Computed values

Mo3CuAl2 (space group P2/m) was studied in DFT-PBEsol, where its lowest optical phonon frequency at Γ (imaginary shown as negative) equals 23.86 cm⁻¹. Within PET-OMAD-S (machine-learned potential), TaTi4C5 (space group I4/m) is found to have a lowest optical phonon frequency at Γ (imaginary shown as negative) of 199.4 cm⁻¹. As measured, unstrained Na2SeO4 (Fddd) has a refractive index of 1.534 (powder, at 589 nm, greatest principal value, grain immersion). Na2SeO4 (space group I-42m) (keeping the Na2TeO4 lattice) was studied in DFT-PBEsol, where its lowest optical phonon frequency at Γ (imaginary shown as negative) equals 103.0 cm⁻¹, its relative permittivity εr (electronic contribution, averaged over directions) equals 2.077, its polarization-averaged long-wavelength refractive index equals 1.441 and its double refraction (ne − no) equals 0.009. ZrTiNb2N4 (space group Pmm2) was studied in DFT-PBEsol, where its lowest optical phonon frequency at Γ (imaginary shown as negative) equals 180.9 cm⁻¹, its dimensionless electron–phonon coupling λel-ph equals 0.392 and its electron mean free path at room temperature equals 6.729 nm. Within DFT-r2SCAN, YTiC (space group P4/nmm) is found to have a lowest optical phonon frequency at Γ (imaginary shown as negative) of 124.6 cm⁻¹. AgIn2AsS2 (space group I-4m2) (at 1 GPa) was studied in DFT (LDA), where its lowest optical phonon frequency at Γ (imaginary shown as negative) equals 35.09 cm⁻¹. ordered BaSe0.5Te0.5 (space group P4/mmm) was studied in DFT-PBEsol, where its lowest optical phonon frequency at Γ (imaginary shown as negative) equals 44.71 cm⁻¹, its relative permittivity εr (electronic contribution, averaged over directions) equals 5.962 and its polarization-averaged long-wavelength refractive index equals 2.442. Within DFT-PBEsol, V2Co3 (space group I4/mmm) is found to have a lowest optical phonon frequency at Γ (imaginary shown as negative) of 101.4 cm⁻¹. Within DFT-HSE06, VTi2W3 (space group P4/mmm) is found to have a lowest optical phonon frequency at Γ (imaginary shown as negative) of -37.76 cm⁻¹. Within DFT-HSE06, TaPd (space group P4/nmm) (uniaxial [100] strain of +0.8%) is found to have a lowest optical phonon frequency at Γ (imaginary shown as negative) of 137.3 cm⁻¹. Within DFT-HSE06, Sc2S (space group P4/nmm) (+0.75% biaxial strain in the (100) plane) is found to have a lowest optical phonon frequency at Γ (imaginary shown as negative) of 117.6 cm⁻¹. Within DFT-PBEsol, Zn2SnO4 (space group Pbam) is found to have a lowest optical phonon frequency at Γ (imaginary shown as negative) of 50.27 cm⁻¹, a mean phonon thermal conductivity κph at a temperature of 300 K of 9.587 W/(m·K) and a mean phonon thermal conductivity κph at room temperature, excluding phonon-isotope scattering of 9.753 W/(m·K). HgP2 (space group Pna2_1) was studied in PET-OMat-S+D3(BJ) (machine-learned potential), where its lowest optical phonon frequency at Γ (imaginary shown as negative) equals 39.11 cm⁻¹, its mean phonon thermal conductivity κph at a temperature of 300 K equals 1.266 W/(m·K) and its mean phonon thermal conductivity κph at room temperature, excluding phonon-isotope scattering equals 1.269 W/(m·K). Within PET-OMat-S (machine-learned potential), TiRu5Si4 (space group P4/mmm) is found to have a lowest optical phonon frequency at Γ (imaginary shown as negative) of 56.03 cm⁻¹. β-cristobalite SiO2 (space group I-42d) (+3% [110]/[001] shear strain) was studied in Tersoff (force field), where its lowest optical phonon frequency at Γ (imaginary shown as negative) equals 139.3 cm⁻¹. Within DFT-PBEsol, ordered Mg0.4Zn0.6S (space group R3m) is found to have a lowest optical phonon frequency at Γ (imaginary shown as negative) of 45.32 cm⁻¹, a relative permittivity εr (electronic contribution, averaged over directions) of 5.243, a polarization-averaged long-wavelength refractive index of 2.290 and a double refraction (ne − no) of -0.033.